DFT results

wurtzite aluminum arsenide in P63mc by PBE => atomic volume 24 Å3/atom; vs experiment: AlAs (F-43m): volume = 22.67 Å³/atom (diffraction)
cubic perovskite SrNbO3 in Pm-3m, -0.75% (110) biaxial strain by PET-OMat-S (machine-learned potential) => atomic volume 14 Å3/atom; vs experiment: unstrained SrNbO3 (Pnma): volume = 13.07 Å³/atom (diffraction)